## α-GeSe [Pnma], isolated sheet, 3-layer
LDA results
ionisation energy: 4.45 eV
measured: GeSe (orthorhombic (GeS-type, Pnma)): ionisation energy = 5.47 eV (photoemission)

## wurtzite MgTe (11-20) surface [P6_3mc], film thickness 9.2 Å
HSE06 results
ionisation energy: 6.45 eV

## monoclinic InBiSe3 [C2/m], isolated sheet, 2-layer
HSE06@PBE results
ionisation energy: 5.91 eV

## monoclinic Sb2OS2 [C2/m], isolated sheet, 1 layer thick
SCAN results
ionisation energy: 5.56 eV

## tetragonal SnGeSeTe (110) surface [P4mm], film thickness 5.9 Å
TPSS results
ionisation energy: 4.14 eV

## trigonal WSSe [P-3m1], isolated sheet, 2-layer
r²SCAN+rVV10 results
remark: doubtful
ionisation energy: 4.54 eV

## zinc-blende GaN [F-43m], (110) surface, 9.7 Å film
LDA results
ionisation energy: 6.09 eV
measured: GaN (P63mc): ionisation energy = 7.5 eV (p-type; sum of electron affinity and band gap)

## cubic GeTe (100) surface [Fm-3m], film thickness 12.0 Å
PBE+rVV10L results
ionisation energy: 4.16 eV

## C, Si substituting for C in a sheet, under +3.2% of biaxial strain in its plane, 1 in 32
HSE03 results
ionisation energy: 4.49 eV

## Sn2PbGeSe4, sheet
SCAN results
remark: doubtful
ionisation energy: 4.51 eV

## trigonal Al2ScGa3N6 (10-10) surface [P31m], film thickness 9.8 Å
PBEsol results
ionisation energy: 6.02 eV

## α-GaLiO2 (11-20) surface [R-3m], film thickness 8.7 Å
HSE06@PBE results
ionisation energy: 7.21 eV

## monoclinic ZnPTe3 [C2/m], isolated sheet, 1 layer thick
PBE+D3(BJ) results
ionisation energy: 4.80 eV

## tetragonal GeO2 (001) surface, film thickness 5.8 Å
PBEsol+D3(BJ) results
ionisation energy: 8.13 eV

## trigonal Ga2SeS [P-3m1], isolated sheet, 1 layer thick
HSE06@PBE results
remark: doubtful
ionisation energy: 6.43 eV

## rutile SnO2 (100) surface, film thickness 9.7 Å
PBE results
ionisation energy: 7.99 eV
measured: SnO2 (P42/mnm): ionisation energy = 7.9 eV (valence band maximum relative to vacuum)

## rhombohedral Bi2Te2Se [R-3m], isolated sheet, 1 layer thick
PBE+D3(BJ) results
ionisation energy: 5.37 eV

## rutile-type SiO2 (100) surface, film thickness 6.3 Å
PBEsol results
ionisation energy: 8.74 eV
measured: SiO2 (amorphous): ionisation energy = 9.4 eV

## In2GaN3 [I-4m2], (100) surface, 6.9 Å film
PBE results
ionisation energy: 5.35 eV

## tetragonal scheelite VBiO4 (001) surface, film thickness 5.8 Å
PBEsol results
ionisation energy: 7.29 eV

## monoclinic Bi2Sb2S3Te3 [Cm], isolated sheet, 2-layer
HSE06 results
remark: doubtful: the run may have ended in a false, metastable or unconverged electronic or spin state
ionisation energy: 5.59 eV

## ZnO [F-43m], (110) surface, 4.9 Å film
PBE results
ionisation energy: 5.86 eV
measured: ZnO (P63mc): ionisation energy = 7.47 eV (valence band maximum relative to vacuum)

## BiSbSe2Te [R3m], sheet, 1 layer
HSE06@PBE results
ionisation energy: 5.86 eV

## 1T-SnSe2 [P-3m1], isolated sheet, 5-layer
r²SCAN results
ionisation energy: 6.13 eV

## zinc-blende AlP (110) surface, film thickness 7.7 Å
r²SCAN+D3(BJ) results
ionisation energy: 6.06 eV

## 3R-WS2 [R3m], sheet, 3 layers
LDA results
remark: doubtful
ionisation energy: 5.07 eV
measured: WS2 (R3m): ionisation energy = 5.74 eV (film, 1 layer)

## Al2GaAs3, film, in (100) orientation,, film thickness ~8 Å, {110}-oriented with respect to the parent cubic axes, P in place of the outermost As
PBE results
ionisation energy: 5.42 eV

## InGaN2 [P3m1], (11-20) surface, 10.1 Å film
HSE06@PBE results
ionisation energy: 6.08 eV

## thortveitite-type Mg2As2O7 (110) surface, film thickness 10.2 Å
PBE+D3(BJ) results
ionisation energy: 7.66 eV

## 2H β-GaSe, isolated sheet, 2-layer
LAK results
ionisation energy: 5.80 eV
measured: GaSe (phase not stated): ionisation energy = 5.4 eV

## Al2CTe [R3m], (11-20) surface, 7.3 Å film
HSE06 results
ionisation energy: 5.11 eV

## monoclinic In4Te2SeS [Cm], isolated sheet, 2-layer
HSE06@PBE results
remark: doubtful
ionisation energy: 5.36 eV